W2VNb3 [P3m1] / r²SCAN / mass density 11.76 g/cm³ / average nearest-neighbor distance 2.742 Å / a-axis lattice constant 4.525 Å / lattice constant c 5.555 Å / average distance from V to its 14 nearest neighbors 2.948 Å / average distance from Nb to its 14 nearest neighbors 2.960 Å
Ge5C3 [R3m] / r²SCAN / mass density 5.383 g/cm³ / average nearest-neighbor distance 1.927 Å / a-axis lattice constant 3.158 Å / lattice constant c 42.77 Å / d_avg (Ge site to first-shell neighbours) 2.275 Å
Ga5InP6 [R3] / r²SCAN / mass density 4.258 g/cm³ / average nearest-neighbor distance 2.374 Å / a-axis lattice constant 6.748 Å / lattice constant c 19.26 Å / mean P-site bond distance (CN = 4) 2.395 Å
MgBeGe2As4 [I-4] / r²SCAN / mass density 4.475 g/cm³ / average nearest-neighbor distance 2.368 Å / a-axis lattice constant 5.635 Å / lattice constant c 11.18 Å / mean As-site bond distance (CN = 4) 2.437 Å
Au2AgSF2 [Immm] / PBEsol / mass density 9.436 g/cm³ / average nearest-neighbor distance 2.287 Å / average distance from Ag to its 2 nearest neighbors 2.401 Å / average distance from Au to its 2 nearest neighbors 2.231 Å
CrGa2Se4 [P-3m1] / r2SCAN+rVV10 / mass density 5.122 g/cm³ / average nearest-neighbor distance 2.433 Å / a-axis lattice constant 3.850 Å / lattice constant c 12.81 Å / d_avg (Se site to first-shell neighbours) 2.512 Å
TiSnS2Se2 [P1] / r2SCAN+D3(BJ) / mass density 4.689 g/cm³ / average nearest-neighbor distance 2.472 Å / average distance from Ti to its 6 nearest neighbors 2.527 Å
Hf4Se7S [Cm] / r2SCAN+rVV10 / mass density 7.123 g/cm³ / average nearest-neighbor distance 2.636 Å / a-axis lattice constant 25.84 Å / cell parameter along the b axis 3.739 Å / lattice constant c 6.471 Å / lattice parameter β (conventional cell) 104.5 °
BiHgCsF6 [P3] / PBEsol / mass density 7.754 g/cm³ / average nearest-neighbor distance 2.425 Å / a-axis lattice constant 6.776 Å / lattice constant c 3.535 Å / mean Cs-site bond distance (CN = 6) 2.945 Å
Ta3W5N8 [C2/m] / r²SCAN / mass density 15.87 g/cm³ / average nearest-neighbor distance 2.194 Å / a-axis lattice constant 9.855 Å / cell parameter along the b axis 5.746 Å / lattice constant c 5.815 Å / lattice parameter β (conventional cell) 90.07 °
SnAl5 [Cmmm] / r²SCAN / mass density 3.944 g/cm³ / average nearest-neighbor distance 2.816 Å / a-axis lattice constant 4.185 Å / cell parameter along the b axis 12.71 Å / lattice constant c 4.015 Å / mean Sn-site bond distance (CN = 12) 2.981 Å
Ag3Mg2Ca [P4/mmm] / r²SCAN / mass density 5.613 g/cm³ / average nearest-neighbor distance 2.917 Å / a-axis lattice constant 3.431 Å / lattice constant c 10.36 Å / d_avg (Ag site to first-shell neighbours) 3.130 Å
double perovskite MoZnBa2O6 / PBEsol / mass density 6.736 g/cm³ / average nearest-neighbor distance 2.127 Å / a-axis lattice constant 8.065 Å / mean Mo-site bond distance (CN = 6) 1.922 Å; vs experiment: a = 8.103 Å
Ru2PbO6 [P-31m] / r²SCAN / mass density 7.003 g/cm³ / average nearest-neighbor distance 1.995 Å / a-axis lattice constant 5.267 Å / lattice constant c 4.988 Å / mean Ru-site bond distance (CN = 6) 1.932 Å
Ag4ScMg [F-43m] / r²SCAN / mass density 7.207 g/cm³ / average nearest-neighbor distance 2.888 Å / a-axis lattice constant 7.728 Å / average distance from Ag to its 6 nearest neighbors 2.732 Å
In5N2As2Sb [R3m] / r²SCAN / mass density 6.070 g/cm³ / average nearest-neighbor distance 2.406 Å / a-axis lattice constant 4.025 Å / lattice constant c 51.12 Å / d_avg (In site to first-shell neighbours) 2.503 Å
PbSnGe2 [P3m1] / r²SCAN / mass density 6.451 g/cm³ / average nearest-neighbor distance 2.683 Å / a-axis lattice constant 4.411 Å / lattice constant c 21.59 Å / mean Pb-site bond distance (CN = 4) 2.723 Å
Al2Ir [Immm] / PBEsol / mass density 9.743 g/cm³ / average nearest-neighbor distance 2.611 Å / a-axis lattice constant 2.911 Å / cell parameter along the b axis 3.605 Å / lattice constant c 7.997 Å / mean Ir-site bond distance (CN = 10) 2.664 Å
Sc6Si2Te3Se [C2] / r²SCAN / mass density 4.725 g/cm³ / average nearest-neighbor distance 2.744 Å / a-axis lattice constant 6.930 Å / cell parameter along the b axis 12.23 Å / lattice constant c 6.924 Å / lattice parameter β (conventional cell) 109.3 °
CuCoLaCa [Amm2] / r²SCAN / mass density 5.524 g/cm³ / average nearest-neighbor distance 2.697 Å / a-axis lattice constant 3.946 Å / cell parameter along the b axis 4.016 Å / lattice constant c 11.43 Å / mean Co-site bond distance (CN = 2) 2.447 Å
Al3Pd5 [Cmmm] / PBEsol / mass density 9.012 g/cm³ / average nearest-neighbor distance 2.555 Å / a-axis lattice constant 6.936 Å / cell parameter along the b axis 11.29 Å / lattice constant c 2.885 Å / d_avg (Pd site to first-shell neighbours) 2.788 Å; vs experiment: Al3Pd5 (Pbam): density = 9.073 g/cm³ (X-ray)
Hg3Mg2SeTe4 [R3m] / r²SCAN / mass density 6.129 g/cm³ / average nearest-neighbor distance 2.769 Å / a-axis lattice constant 4.576 Å / lattice constant c 55.57 Å / mean Se-site bond distance (CN = 4) 2.732 Å
HfAl2MgO6 [R3] / r²SCAN / mass density 6.037 g/cm³ / average nearest-neighbor distance 1.904 Å / a-axis lattice constant 5.033 Å / lattice constant c 13.27 Å / mean Hf-site bond distance (CN = 6) 2.095 Å
ZrPtPd2 [P4/mmm] / r²SCAN / mass density 12.89 g/cm³ / average nearest-neighbor distance 2.818 Å / a-axis lattice constant 3.985 Å / lattice constant c 4.048 Å / mean Zr-site bond distance (CN = 12) 2.833 Å
MoTaV6 [P4/mmm] / r²SCAN / mass density 8.539 g/cm³ / average nearest-neighbor distance 2.626 Å / a-axis lattice constant 4.302 Å / lattice constant c 6.121 Å / mean Ta-site bond distance (CN = 8) 2.668 Å
NiPt2Ti [I-4m2] / r²SCAN / mass density 14.74 g/cm³ / average nearest-neighbor distance 2.665 Å / a-axis lattice constant 3.769 Å / lattice constant c 7.877 Å / mean Ti-site bond distance (CN = 12) 2.706 Å
Zr2HfN2 [Immm] / r²SCAN / mass density 8.966 g/cm³ / average nearest-neighbor distance 2.257 Å / a-axis lattice constant 3.239 Å / cell parameter along the b axis 4.532 Å / lattice constant c 9.815 Å / mean Zr-site bond distance (CN = 4) 2.270 Å
PtHf [Pmma] / r²SCAN / mass density 16.96 g/cm³ / average nearest-neighbor distance 2.807 Å / a-axis lattice constant 4.527 Å / cell parameter along the b axis 3.205 Å / lattice constant c 5.041 Å / mean Hf-site bond distance (CN = 12) 3.002 Å
zinc-blende MgSe [F-43m], +1.5% biaxial strain in the (001) plane / r²SCAN / mass density 3.234 g/cm³ / average nearest-neighbor distance 2.583 Å / min. Se–1NN distance 2.583 Å / maximum distance from Se to its first-shell neighbors 2.583 Å / strain perpendicular to the (001) plane -2.115 %; vs experiment: unstrained MgSe (rock salt, Fm-3m): density = 4.21 g/cm³
CdV4GaC2 [P-6m2] / r²SCAN / mass density 6.828 g/cm³ / average nearest-neighbor distance 2.208 Å / a-axis lattice constant 2.944 Å / lattice constant c 13.28 Å / mean Cd-site bond distance (CN = 12) 2.945 Å
Hf2SnSTe5 [Cm] / rVV10 / mass density 6.719 g/cm³ / average nearest-neighbor distance 2.786 Å / a-axis lattice constant 7.234 Å / cell parameter along the b axis 12.16 Å / lattice constant c 6.438 Å / lattice parameter β (conventional cell) 90.77 °
CoFe2Rh6Zr3 [C2/m] / PBEsol (remark: not the ground state) / mass density 10.18 g/cm³ / average nearest-neighbor distance 2.668 Å / a-axis lattice constant 9.294 Å / cell parameter along the b axis 5.569 Å / lattice constant c 6.701 Å / lattice parameter β (conventional cell) 93.33 °